Compound	Symmetry	Theory	Volume [Å³ per atom]	measured
wurtzite CuH	-	revPBE+D3	7.4	volume = 8.36 Å³/atom (diffraction)
SrO2	I4/mmm, tetragonal	r2SCAN+D3	13.8	volume = 13.76 Å³/atom (diffraction)
SnCdTl2Se4	I-42m, tetragonal	HSEsol	27.4	-
BaLa2In2S7	Pbam	PBE+D3	24.0	-